First-principles data

At the EAM (force field) level, Al<sub>2</sub>CoNi [R3m] (remark: doubtful: it relaxed to a cell whose proportions differ from the given one's by over 8%) shows an isotropic shear modulus μ (Hill approximation) of 36.83 GPa, an isotropic Young's modulus in the Voigt–Reuss–Hill (VRH) scheme of 95.41 GPa, a single-crystal elastic constant C11 of 126.2 GPa, a single-crystal elastic constant C12 of 50.89 GPa, a single-crystal elastic constant C13 of 48.00 GPa and a single-crystal elastic constant C33 of 154.4 GPa.
At the DFT-LDA level, CdSe<sub>2</sub>Si [P-6m2] shows an isotropic shear modulus μ (Hill approximation) of 14.03 GPa, an isotropic Young's modulus in the Voigt–Reuss–Hill (VRH) scheme of 38.82 GPa, a single-crystal elastic constant C11 of 70.36 GPa, a single-crystal elastic constant C12 of 58.40 GPa, a single-crystal elastic constant C13 of 31.03 GPa and a single-crystal elastic constant C33 of 117.3 GPa.
According to DFT (PBEsol), Pb3SSeTe [P3m1] has an isotropic shear modulus μ (Hill approximation) of 29.50 GPa, an isotropic Young's modulus in the Voigt–Reuss–Hill (VRH) scheme of 74.51 GPa, a single-crystal elastic constant C11 of 90.17 GPa, a single-crystal elastic constant C12 of 27.04 GPa and a single-crystal elastic constant C13 of 40.84 GPa.
At the PET-MAD-S 1.6 (machine-learned potential) level, ScY2Zn8In [Pmm2] shows an isotropic shear modulus μ (Hill approximation) of 38.88 GPa, an isotropic Young's modulus in the Voigt–Reuss–Hill (VRH) scheme of 98.95 GPa, a Voigt-Reuss-Hill Poisson ratio ν<sub>VRH</sub> of 0.273, a polycrystalline longitudinal elastic wave velocity v<sub>l</sub> of 4.398 km s⁻¹, a transverse elastic wave velocity in the polycrystal of 2.459 km s⁻¹ and a θ<sub>D</sub> from elastic constants of 308.0 K.
According to MACE-MPA-0 (machine-learned potential), Sc2InAlO6 [R3] has an isotropic shear modulus μ (Hill approximation) of 84.21 GPa, an isotropic Young's modulus in the Voigt–Reuss–Hill (VRH) scheme of 216.5 GPa, a single-crystal elastic constant C11 of 308.4 GPa, a single-crystal elastic constant C12 of 132.5 GPa, a single-crystal elastic constant C13 of 98.70 GPa and a single-crystal elastic constant C33 of 252.6 GPa.
According to DFT-LDA, Cd<sub>2</sub>Te<sub>3</sub>Zn [Imm2] has an isotropic shear modulus μ (Hill approximation) of 18.19 GPa, an isotropic Young's modulus in the Voigt–Reuss–Hill (VRH) scheme of 48.47 GPa, a Voigt-Reuss-Hill Poisson ratio ν<sub>VRH</sub> of 0.332, a polycrystalline longitudinal elastic wave velocity v<sub>l</sub> of 3.491 km s⁻¹ and a transverse elastic wave velocity in the polycrystal of 1.749 km s⁻¹.
At the PET-OMat-S (machine-learned potential) level, MoTaW<sub>2</sub> [C2/m] (C2/m configuration, 67% heteroatomic pairs) shows an isotropic shear modulus μ (Hill approximation) of 100.3 GPa, an isotropic Young's modulus in the Voigt–Reuss–Hill (VRH) scheme of 266.4 GPa, a maximum zone-centre vibrational frequency of the computational cell of 241.5 cm^-1, an E<sub>rel</sub> (reference: C2/m ordering, 44% unlike pairs) of -7.776 meV atom⁻¹, a Voigt-Reuss-Hill Poisson ratio ν<sub>VRH</sub> of 0.328 and a polycrystalline longitudinal elastic wave velocity v<sub>l</sub> of 4.916 km s⁻¹.
At the PET-OMat-S (machine-learned potential) level, NiPd<sub>2</sub>PtSi<sub>4</sub> [Pm] shows an isotropic shear modulus μ (Hill approximation) of 59.05 GPa and an isotropic Young's modulus in the Voigt–Reuss–Hill (VRH) scheme of 157.2 GPa.
According to EAM (force field), CoCuNiPt [P4mm] has an isotropic shear modulus μ (Hill approximation) of 56.59 GPa, an isotropic Young's modulus in the Voigt–Reuss–Hill (VRH) scheme of 152.5 GPa, a single-crystal elastic constant C11 of 246.6 GPa, a single-crystal elastic constant C12 of 107.1 GPa, a single-crystal elastic constant C13 of 149.7 GPa and a single-crystal elastic constant C33 of 195.7 GPa.
At the DFT (PBEsol) level, MgTe [F-43m] shows an isotropic shear modulus μ (Hill approximation) of 11.63 GPa, an isotropic Young's modulus in the Voigt–Reuss–Hill (VRH) scheme of 31.52 GPa and an energy relative to wurtzite of 1.76 meV atom⁻¹.
At the r2SCAN meta-GGA level, ordered Si<sub>0.5</sub>Ge<sub>0.5</sub> [C2/m] shows an isotropic shear modulus μ (Hill approximation) of 63.14 GPa, an isotropic Young's modulus in the Voigt–Reuss–Hill (VRH) scheme of 151.6 GPa, a Voigt-Reuss-Hill Poisson ratio ν<sub>VRH</sub> of 0.201, an estimated Vickers hardness (empirical correlation) of 9.534 GPa and a polycrystalline longitudinal elastic wave velocity v<sub>l</sub> of 6.562 km s⁻¹.
According to SevenNet-l3i5 (machine-learned potential), NbO<sub>4</sub>Y [P2/c] has an isotropic shear modulus μ (Hill approximation) of 59.13 GPa, an isotropic Young's modulus in the Voigt–Reuss–Hill (VRH) scheme of 155.5 GPa, a Voigt-Reuss-Hill Poisson ratio ν<sub>VRH</sub> of 0.315, a polycrystalline longitudinal elastic wave velocity v<sub>l</sub> of 6.383 km s⁻¹, a transverse elastic wave velocity in the polycrystal of 3.319 km s⁻¹ and a θ<sub>D</sub> from elastic constants of 474.3 K.
At the PET-MAD-S 1.6 (machine-learned potential) level, CdS [P6<sub>3</sub>mc] (using the CdSe cell parameters) shows an isotropic shear modulus μ (Hill approximation) of 19.58 GPa, an isotropic Young's modulus in the Voigt–Reuss–Hill (VRH) scheme of 48.51 GPa, a single-crystal elastic constant C11 of 60.32 GPa, a single-crystal elastic constant C12 of 20.06 GPa, a single-crystal elastic constant C13 of 14.42 GPa and a single-crystal elastic constant C33 of 60.29 GPa. Experimentally, unstrained CdS (P63mc) has a C13 of 51 GPa. Experimentally, unstrained CdS (hexagonal, P63mc) has a shear modulus of 15 GPa (polycrystal, 293 K), a Young's modulus of 42 GPa (polycrystal, 293 K), a C11 of 87 GPa (single crystal, 298 K), a C12 of 58.1 GPa (single crystal) and a C33 of 93.61 GPa (single crystal, 298 K).
At the PET-OMAD-S (machine-learned potential) level, C<sub>6</sub>HfTa<sub>5</sub> [P-3m1] shows an isotropic shear modulus μ (Hill approximation) of 164.4 GPa, an isotropic Young's modulus in the Voigt–Reuss–Hill (VRH) scheme of 415.8 GPa, a single-crystal elastic constant C11 of 502.2 GPa, a single-crystal elastic constant C12 of 165.5 GPa, a single-crystal elastic constant C13 of 215.3 GPa and a single-crystal elastic constant C33 of 447.8 GPa.
According to MACE-MPA-0 (machine-learned potential), MnZn5O6 [Cm] (remark: not the ground state) has an isotropic shear modulus μ (Hill approximation) of 35.60 GPa, an isotropic Young's modulus in the Voigt–Reuss–Hill (VRH) scheme of 97.66 GPa, a Voigt-Reuss-Hill Poisson ratio ν<sub>VRH</sub> of 0.372, a polycrystalline longitudinal elastic wave velocity v<sub>l</sub> of 5.788 km s⁻¹, a transverse elastic wave velocity in the polycrystal of 2.615 km s⁻¹ and a θ<sub>D</sub> from elastic constants of 376.3 K.
At the PET-OMat-S (machine-learned potential) level, AlAs<sub>2</sub>In<sub>2</sub>Sb [Imm2] shows an isotropic shear modulus μ (Hill approximation) of 25.82 GPa, an isotropic Young's modulus in the Voigt–Reuss–Hill (VRH) scheme of 65.79 GPa, a Voigt-Reuss-Hill Poisson ratio ν<sub>VRH</sub> of 0.274, an estimated Vickers hardness (empirical correlation) of 3.899 GPa, a polycrystalline longitudinal elastic wave velocity v<sub>l</sub> of 4.104 km s⁻¹ and a transverse elastic wave velocity in the polycrystal of 2.290 km s⁻¹.
At the SevenNet-0 (machine-learned potential) level, AlScBi2O6 [P-6m2] shows an isotropic shear modulus μ (Hill approximation) of 39.67 GPa, an isotropic Young's modulus in the Voigt–Reuss–Hill (VRH) scheme of 109.4 GPa, a single-crystal elastic constant C11 of 181.0 GPa, a single-crystal elastic constant C12 of 141.6 GPa, a single-crystal elastic constant C13 of 123.7 GPa and a single-crystal elastic constant C33 of 217.0 GPa.
At the CHGNet 0.3.0 (machine-learned potential) level, ScBi2FeO6 [R3] shows an isotropic shear modulus μ (Hill approximation) of 38.45 GPa, an isotropic Young's modulus in the Voigt–Reuss–Hill (VRH) scheme of 100.2 GPa, a single-crystal elastic constant C11 of 160.0 GPa, a single-crystal elastic constant C12 of 84.59 GPa, a single-crystal elastic constant C13 of 50.69 GPa and a single-crystal elastic constant C33 of 104.5 GPa.
According to DFT (PBEsol), CdS<sub>2</sub> [Pa-3] (using the ZnS<sub>2</sub> cell parameters) has an isotropic shear modulus μ (Hill approximation) of 33.33 GPa, an isotropic Young's modulus in the Voigt–Reuss–Hill (VRH) scheme of 93.80 GPa, a single-crystal elastic constant C11 of 237.6 GPa, a single-crystal elastic constant C12 of 134.2 GPa and a single-crystal elastic constant C44 of 24.66 GPa.
According to SevenNet-0 (machine-learned potential), MgO<sub>4</sub>SiZn [Imma] has an isotropic shear modulus μ (Hill approximation) of 88.97 GPa and an isotropic Young's modulus in the Voigt–Reuss–Hill (VRH) scheme of 229.2 GPa.
According to MACE-MPA-0 (machine-learned potential), CoPd<sub>2</sub>Si<sub>6</sub> [Immm] has an isotropic shear modulus μ (Hill approximation) of 19.10 GPa and an isotropic Young's modulus in the Voigt–Reuss–Hill (VRH) scheme of 54.86 GPa.
At the PET-MAD-S 1.6 (machine-learned potential) level, ordered W<sub>0.8</sub>Mo<sub>0.2</sub>N [P-6m2] shows an isotropic shear modulus μ (Hill approximation) of 125.5 GPa, an isotropic Young's modulus in the Voigt–Reuss–Hill (VRH) scheme of 334.4 GPa, a single-crystal elastic constant C11 of 528.6 GPa, a single-crystal elastic constant C12 of 203.4 GPa, a single-crystal elastic constant C13 of 234.1 GPa and a single-crystal elastic constant C33 of 608.7 GPa.
According to DFT-LDA, ordered InP<sub>0.25</sub>As<sub>0.25</sub>Sb<sub>0.5</sub> [I-4] has an isotropic shear modulus μ (Hill approximation) of 25.49 GPa, an isotropic Young's modulus in the Voigt–Reuss–Hill (VRH) scheme of 66.18 GPa, a single-crystal elastic constant C11 of 77.45 GPa, a single-crystal elastic constant C12 of 43.16 GPa, a single-crystal elastic constant C13 of 43.65 GPa and a single-crystal elastic constant C33 of 76.22 GPa.
At the PET-MAD-S 1.6 (machine-learned potential) level, NiAs-type MoN shows an isotropic shear modulus μ (Hill approximation) of 130.1 GPa, an isotropic Young's modulus in the Voigt–Reuss–Hill (VRH) scheme of 341.2 GPa, a single-crystal elastic constant C11 of 462.9 GPa, a single-crystal elastic constant C12 of 217.8 GPa, a single-crystal elastic constant C13 of 208.9 GPa and a single-crystal elastic constant C33 of 520.2 GPa. In the lab, MoN (P63mc) shows a shear modulus of 190 GPa (ultrasonic sound velocities).